trigonal ordered In0.5Ga0.5N in P3m1, #156, uniaxial ε_[11-20] = -3%, ε⊥ = 0 / GFN1-xTB (tight binding) / strain energy per atom: 6.028 meV/atom / σ_uniaxial (tensile > 0): -4.399 GPa
monoclinic Ag2Al2SeS3 in C2, #5, under biaxial strain of -3% in the (001) plane / LDA (remark: doubtful: it includes the strain energy of another functional's geometry) / strain energy per atom: 6.712 meV/atom
monoclinic KNaH4N2 in Pm, #6, at a pressure of 3 GPa / LDA / me*: 0.39 mₑ
rhombohedral KYS2 in R-3m, #166 / PBE / computed Eg^dir: 3.041 eV
WTiMo2Te8 in Pmm2, -1.5% uniaxial strain along [100] / rev-vdW-DF2 / atomic volume: 25.4 Å³/atom
GeO2 in P41212 / r2SCAN / atomic volume: 14.7 Å³/atom [experimental value: GeO2 (P42/mnm): volume = 9.21 Å³/atom (diffraction)]
In4P3As in P3m1 / PBE (remark: doubtful: the gap is so narrow that the bands may be crossed or inverted) / computed band gap Eg: 0.06 eV
trigonal Ga3Al3N4Sb2 in P3m1, #156, at a pressure of 2 GPa / LDA (remark: doubtful: the average over energy may be far from the value at the Fermi level itself, and can even change the other way) / electronic DOS in a window of about ±0.4 eV centered on the Fermi energy: 0.218 states/eV per atom